* Ag12AuSn3 (Amm2), neutral missing Ag atom (site 6 of 7), pure-element reservoirs, 32-atom supercell: DFT-PBEsol formation enthalpy 0.77 eV
* CdZn5S5Se (Cm), neutral S interstitial, 36-atom cell: DFT-HSE06 calculated maximum gap around the Fermi energy 2.433 eV, calculated ε(lowest unoccupied) − ε(highest occupied) 2.433 eV
* CuMgPd2 (P4/mmm), Pd-site Co, 1 out of 16: DFT-r2SCAN unit-cell parameter a 4.071 Å, unit-cell edge length c 3.431 Å, mean dopant–neighbour distance over the 14 closest atoms 2.819 Å, volume change per atom 0.098 %
* CdCu2S2SiTe2 (Fmm2): DFT-PBEsol hole effective mass mh* harmonically averaged over directions 0.443 mₑ
* As2In3P (Pm), In-site Fe (site 3 of 6), x_Fe = 4.17%: DFT-HSE06 (remark: doubtful) calculated maximum gap around the Fermi energy 0.926 eV, calculated ε(lowest unoccupied) − ε(highest occupied) 0.334 eV; vs experiment: undoped As2In3P (alloy, F-43m): band gap = 0.7 eV (0 K, transmission edge and photoluminescence)
* Nb4SbSe8 (F-43m), (001) face, film thickness 10.6 Å: DFT-PBEsol vacuum work function 4.70 eV
* Ga2PtZr (Pnma), (001) face, film thickness 14.8 Å: DFT-r2SCAN calculated VBM–CBM gap 0.00 eV
* CaI6Sr2 (C2/m): vdW-DF2 hole effective mass mh* harmonically averaged over directions 0.805 mₑ
* Mg3Ni7RhY (Cm): SCAN+rVV10 near-Fermi-level density of states (DOS, window half-width ≈ 0.4 eV) 0.893 states/eV per atom
* VPtB (Cmcm): SevenNet-0 (machine-learned potential) lowest zone-centre optic mode frequency (negative when imaginary) 70.26 1/cm
* CaSb (R3m), (11-20) face, film thickness 7.2 Å: DFT-r2SCAN surface energy γ 0.77 J/m2
* Ir4Ni (C2/m), Ir-site Cu, 1 out of 24: PET-OMat-S (machine-learned potential) energy of substitution 0.42 eV
* cation-ordered rock-salt Li3NbO4, Nb-site Ga, 1 out of 4: DFT-HSE06 energy of substitution 8.50 eV
* HfPt8 (C2/m): optPBE-vdW near-Fermi-level density of states (DOS, window half-width ≈ 0.4 eV) 0.834 states/eV per atom
* MgPt3O6 (Cmmm), Be substituting for Mg, 1 in 4: AM05 (remark: doubtful: it includes the strain energy of another functional's geometry) energy of substitution 2.18 eV
* Al2CaCu2 (P4/nmm), (100) face, film thickness 8.3 Å: DFT-PBEsol surface energy γ 1.17 J/m2